DFT results

[r2SCAN+U] triclinic Mg2FeWO6 in P1: ΔEf = -2.38 eV/atom
[r2SCAN+rVV10] tetragonal Cs2CaCl4 in I4/mmm: ΔEf = -2.58 eV/atom
[r2SCAN meta-GGA] trigonal Nb3Cu2As4 in P-3m1: ΔEf = -0.36 eV/atom
[r2SCAN+rVV10] triclinic Rb2CuHgBr6 in P1: ΔEf = -1.07 eV/atom
[r2SCAN+U] rhombohedral MnFe2GeO6 in R3: ΔEf = -1.81 eV/atom
[HSE06 hybrid DFT] hexagonal Ca2CuZn2Sb3 in P63/mmc: ΔEf = -0.66 eV/atom
[r2SCAN meta-GGA] orthorhombic ScU2B3N3 in Cmcm: ΔEf = -1.30 eV/atom
[r2SCAN+rVV10] triclinic CuSe2Br6 in P-1: ΔEf = -0.20 eV/atom
[DFT (PBEsol)] B2 NiAl: ΔEf = -0.67 eV/atom; vs observed: formation enthalpy = -133 kJ/mol (give or take 0.018, at room temperature, by solution calorimetry)
[r2SCAN+D4] triclinic C4H2NBr2 in P-1, spin polarisation off: ΔEf = 0.31 eV/atom
[r2SCAN+rVV10] hexagonal PbB2O3F2 in P63cm: ΔEf = -2.64 eV/atom
[DFT (PBE)] monoclinic Pt5P2 in C2/c: ΔEf = -0.32 eV/atom
[DFT (PBE)] Be5Al3B4 in P-4m2: ΔEf = -0.02 eV/atom
[r2SCAN meta-GGA] MgMnTe2 in P4/nmm: ΔEf = -0.75 eV/atom
[r2SCAN meta-GGA] orthorhombic CsCuAu2Te2 in Cccm: ΔEf = -0.41 eV/atom
[r2SCAN meta-GGA] orthorhombic RbU2Se6 in Immm: ΔEf = -1.40 eV/atom
[r2SCAN meta-GGA] KHSO4 in P41: ΔEf = -1.65 eV/atom; vs observed: KHSO4 (Pbca): formation enthalpy = -1.715 eV/atom (298.15 K)
[r2SCAN meta-GGA] monoclinic CsAuO2 in C2/c: ΔEf = -0.89 eV/atom
[DFT (PBE)] tetragonal Ti3TaAl4 in I4/mmm: ΔEf = -0.36 eV/atom
[HSE06 hybrid DFT] PdF2 in I41/amd: ΔEf = -1.33 eV/atom; vs observed: PdF2 (P42/mnm): formation enthalpy = -495 kJ/mol (at 298 K, by solution calorimetry)
[r2SCAN meta-GGA] trigonal Li2Ta2Se3S in P3m1: ΔEf = -1.22 eV/atom
[r2SCAN meta-GGA] hexagonal KAuSn in P63/mmc: ΔEf = -0.24 eV/atom
[r2SCAN meta-GGA] orthorhombic Na2RhH5 in Fmm2: ΔEf = -0.21 eV/atom
[DFT (PBE)] cubic Hf3Pt in Pm-3n: ΔEf = -0.52 eV/atom
[r2SCAN meta-GGA] tetragonal CsAgH2 in P4/mmm: ΔEf = -0.10 eV/atom
[HSE06+D3] orthorhombic SrGeOSe2 in P212121: ΔEf = -1.62 eV/atom
[DFT (PBE)] triclinic NiGeP2 in P-1: ΔEf = -0.25 eV/atom
[DFT (PBE)] hexagonal BaAuP in P63/mmc: ΔEf = -0.93 eV/atom
[r2SCAN meta-GGA] orthorhombic SiB3 in Cmmm: ΔEf = 0.02 eV/atom
[r2SCAN+rVV10] rhombohedral AlP3O9 in R-3: ΔEf = -2.55 eV/atom
[r2SCAN meta-GGA] tetragonal KCoS2 in I-42d: ΔEf = -0.80 eV/atom
[r2SCAN+rVV10] monoclinic Na5Cu3Au2O10 in C2/m: ΔEf = -1.07 eV/atom